Calculated properties

In the lab, Al (Fm-3m) shows a mean surface energy of 0.98 J/m². Within r²SCAN, a (0001)-oriented surface of hcp Al in P63/mmc, hexagonal is found to have a γ_surf of 0.83 J/m².

Within G₀W₀@r2SCAN, with spin-orbit coupling where it matters, at 300 K, hexagonal NaBC5 in P-6m2, hexagonal is found to have a DOS mass of electrons mde from G0W0 quasiparticle bands of 0.44 m0.

Within r2SCAN0, orthorhombic Mg2NbO2F3 in Pmn21, orthorhombic is found to have a theoretical Eg^dir of 3.32 eV, a density of 4.20 g/cm^3 and an energy relative to competing phases of 53 meV atom⁻¹.

Within r²SCAN, trigonal LuAgMgTe3 in P3m1, trigonal is found to have an average volume per atom of 32.2 Å3/atom.

Within r²SCAN, a (02-21)-oriented surface of trigonal ordered Ge0.75Si0.25O2 in P32, trigonal is found to have a γ_surf of 1.28 J/m².

Within r²SCAN, the (101) surface of Sr2Si5N8 in Pmn21 (remark: may be polar) is found to have a γ_surf of 2.00 J/m².

tetragonal ordered BeSe0.5S0.5 in P-4m2, tetragonal was studied in r²SCAN, where its electronic dielectric permittivity εel (r2SCAN meta-GGA) equals 5.27.

Within r²SCAN, TlTaO3 in C2/m is found to have an average volume per atom of 16.7 Å3/atom.

rhombohedral HfTaMo2C4 in R-3m, rhombohedral was studied in r²SCAN, where its ΔEf equals -0.40 eV per atom.

rhombohedral BiInO2 in R-3m, rhombohedral was studied in r2SCAN+rVV10, with independent particles, where its film k at 193 nm equals 1.14 and its n (film, λ = 193 nm) equals 1.41.

orthorhombic La6MgCo2 in Immm, orthorhombic was studied in Meep, on r2SCAN, where its 193 nm extinction ratio as a wire-grid polarizer equals 6.6 dB and its wire-grid transmittance T at λ = 193 nm equals 23 %.

Experimentally, AlN (P63mc) has a shear modulus of 131 GPa (ceramic, average over several tests, plate impact tests) and a Young's modulus of 345 GPa (bulk value). Within r²SCAN, cubic AlN in F-43m, cubic is found to have a rigidity modulus of 132 GPa and a Young modulus of 328 GPa.

Nb4C3O2 in R-3m was studied in r²SCAN, where its electrical resistivity at 300 K equals 143.0 μΩ·cm.

Within r2SCAN, from the Fermi surface, tetragonal Ga2CN in P-4m2, tetragonal is found to have a mean plasma frequency of 4.79 eV.

orthorhombic Mn2PtO6 in Pbcn, orthorhombic (double counting: following, bands: pbesol, kelvin: 600, wavelength: 633) was studied in PBEsol+DMFT at 600 K with no U on the anions, paramagnetic, at long wavelengths, where its zero-frequency electronic refractive index n(0) within DMFT equals 3.29.

The (012) surface of Cs2RbKHf2Mo2N8 in Pca21 was studied in r²SCAN (remark: may be polar), where its γ_surf equals 1.08 J/m².

A (011)-oriented surface of orthorhombic KInSb4 in Pnma, orthorhombic was studied in r²SCAN, where its γ_surf equals 0.43 J/m².

In experiments on SrIrO3 (orthorhombic perovskite, Pnma), the work function is 5.3 eV (film, XPS secondary electron cut-off). Within r²SCAN, a (110)-oriented surface of orthorhombic SrIrO3 in Cmcm, orthorhombic is found to have a workfunction of 4.22 eV.

cubic CaYIr4 in F-43m, cubic (spin-orbit: if heavy) was studied in Eliashberg theory (on r2SCAN's linear response, with PBEsol's spin-orbit correction), where its intrinsic coherence length ξ0 (r²SCAN, SOC-corrected where applicable) equals 13 nm, its relative spread of the superconducting gap over the Fermi surface (r2SCAN, with any SOC correction) equals 32 % and its λep⟨(ħω)²⟩ in r²SCAN, including any correction for spin–orbit coupling equals 166 meV².

Within r2SCAN+rVV10, rhombohedral ordered In0.75Ga0.25S in R3m, rhombohedral is found to have an average volume per atom of 25.1 Å3/atom.

Within r2SCAN, from the optical spectrum, triclinic Ti13Co2 in P-1, triclinic is found to have an intraband plasma energy ħω_p of 1.63 eV.

Within HSE06, tetragonal Cu2BeGeS4 in I-4, tetragonal is found to have a theoretical band gap of 2.20 eV.

Within r²SCAN, monoclinic TiSn5O3 in P21, monoclinic (remark: without spin-orbit coupling) is found to have a theoretical band gap of 0.00 eV.

tetragonal LiInS2 in I41/amd, tetragonal was studied in MPB, on r2SCAN with the gap of HSE06 (remark: the shortest wavelength that was tried), where its shortest anomalous-dispersion wavelength λ_min of a waveguide equals 742 nm.

TmHO in F-43m (temperature: 300) was studied in r²SCAN, where its r2SCAN BTE lattice thermal conductivity along c at 300 K equals 37.02 W m-1 K-1.

The (10-13) surface of PbGe5O12 in P-31m was studied in r²SCAN, where its γ_surf equals 1.02 J/m².

orthorhombic FeB2 in Pmmn, orthorhombic was studied in r²SCAN, where its net magnetic moment μ equals 0.00 μB/atom.

Within HSE06+D3, Bi4CdS7 in P-3m1 is found to have a frequency of the highest optical mode at Γ calculated with the HSE06 hybrid functional, neglecting LO–TO splitting of 285 cm-1, a HSE06 IR intensity ratio I_max/ΣI of 74 %, an IR intensity of the strongest mode (HSE06) of 6971 km/mol per formula unit, a HSE06 total integrated infrared absorption intensity per unit volume of 32.94 km/mol per Å³ and a frequency ω of the mode with the highest IR intensity at the HSE06 level of 125 cm-1.

Within r²SCAN, a (111)-oriented surface of orthorhombic AgSe in Pbca, orthorhombic (remark: may be polar) is found to have a γ_surf of 0.31 J/m².

Within r2SCAN+U, tetragonal BaCu2GeO4 in I41/acd, tetragonal is found to have a ΔEf of -1.73 eV per atom.

Within HSE06, monoclinic RbGaS2 in C2/c, monoclinic is found to have a theoretical band gap of 3.75 eV.

Within r2SCAN, quasi-harmonic to first order, PtGe2O6 in P42/mnm is found to have a direction-averaged linear expansion coefficient αL(300 K) computed with the r2SCAN functional of 4.4 ppm/°C, a r2SCAN average linear TEC in the range 300–1000 K of 6.0 ppm/°C, a Grüneisen γ (300 K, r²SCAN) of 1.13 and a constant-volume thermal pressure coefficient at 300 K from the r2SCAN functional of 3.27 MPa/K.